2H-CuScO2 [P6_3/mmc]; HSE06; theoretical VBM–CBM gap 3.67 eV; vs expt.: CuScO2 (phase not stated): band gap = 3.5 eV
ilmenite AgSbO3; HSE06; theoretical VBM–CBM gap 1.82 eV; vs expt.: band gap = 2.5 eV (ilmenite, ceramic, 300 K, spectroscopic ellipsometry)
Zn3WN4 [Pmn21]; r2SCANh; theoretical VBM–CBM gap 3.75 eV; vs expt.: band gap = 4.0 eV (powder, diffuse reflectance)
Rb2AlH5 [P4/mmm]; HSE06; theoretical VBM–CBM gap 3.24 eV